DFT results

Within PBE, spinel Hf3N4 is found to have a calculated band gap of 0.93 eV. As measured, Hf3N4 (I-43d) has a band gap of 2.05 eV (soft X-ray absorption and emission spectroscopy).

Sr2Mn2BiAs3 in Imm2 was studied in r²SCAN, where its magnetic moment per atom equals 0.00 μ_B/atom.

Within an optimally tuned hybrid (PBE-based), GaAl3N4 in Pmn21 is found to have a tuned short-range exact-exchange mixing parameter of 28.2 % and a quadratic spread of the Wannier function used to tune the functional of 1.32 Å².

Within r²SCAN, TlYb2F6 in I-42m is found to have a maximum on-site magnetic moment of 0.50 μ_B, a magnetisation μ0M of 0.07 T, a magnitude of the spin polarization at the Fermi level of 100 % and a FM stabilisation energy against the most favourable competing order of 0.0 meV per magnetic atom.